crystal	symmetry	system	expt.	functional	remark	result
ordered Mg0.25Zn0.75O	P3m1, No. 156	(11-20) face, thickness t = 8.2 Å	Mg0.25Zn0.75O (alloy, P63mc): band gap 3.83 eV (film, optical absorption)	HSE06@PBE	-	computed Eg (direct) 3.354 eV
MgSnBr6	-	free-standing 2D crystal	-	LAK	-	ionization potential 7.77 eV
Ag4WO4	I4/mmm, No. 139	(1 1 0) face, thickness t = 9.9 Å	-	revTPSS	doubtful: it includes the strain energy of another functional's geometry	E_surf 0.36 J/m2
In2AlAs3	P3m1, No. 156	silicon on the arsenic site (site 5 of 6), 1/24 substitution	-	DFT (PBE)	doubtful: it includes the strain energy of another functional's geometry	ΔE_sub 1.40 eV
aluminium antimonide	-	(1 1 0) face, thickness t = 8.7 Å	ionisation energy 5.22 eV (single crystal, (110) face, 2e+17 carriers per cm³, 300 K, p-type, photoemission threshold)	r2SCAN meta-GGA	-	ionization potential 5.12 eV
LiAg2	P-3m1, No. 164	(0001) face, thickness t = 6.9 Å	-	DFT (PBE)	-	density of states within about 0.2 eV of the Fermi energy 0.318 states/eV per atom
CdO	Fm-3m	-	band gap 0.84 eV (100 K, thermoreflectance)	LAK	-	computed band gap Eg 0.39 eV
InAlO3	R32, No. 155	-	-	DFT-LDA	-	conduction-band effective mass 0.25 mₑ
ordered W0.5Mo0.5Se2	Pmmn, No. 59	free-standing 2D crystal, thickness 1 layer	-	optB88-vdW	-	electron affinity (EA) 3.88 eV
gamma-gallium(II) selenide	-	free-standing 2D crystal, 2 monolayers	GaSe (phase not stated): ionisation energy 5.4 eV	PBE+D3(BJ)	-	ionization potential 5.44 eV
SrCd2PSb	P3m1, No. 156	(11-20) face, thickness t = 4.5 Å	-	vdW-DF-cx	-	ionization potential 4.34 eV
Ba2S3	I41md, No. 109	yttrium on the barium site (5-fold site), x_Y = 25%	-	WC	doubtful	M_tot per cell 0.500 μ_B; largest on-site spin moment 0.132 μ_B
Ti2NbN3	Immm, No. 71	(0 0 1) face, thickness t = 4.6 Å	-	DFT (PBE)	-	average nearest-neighbor distance 2.089 Å; geometric slab thickness excluding atomic radii 3.036 Å; separation of the closest pair of atoms 2.029 Å
Nb2AsP	Imm2	(010) surface, 5.1 Å film	-	DFT (PBEsol)	-	density of states within about 0.2 eV of the Fermi energy 0.939 states/eV per atom
CaCo2As2	I4/mmm, No. 139	(1 0 0) face, thickness t = 6.0 Å	-	DFT (PBE)	-	computed band gap Eg 0.00 eV
NbWS2Te2	P-6m2	-	-	LDA (VWN)	-	density of states within about 0.4 eV of the Fermi energy 0.521 states/eV per atom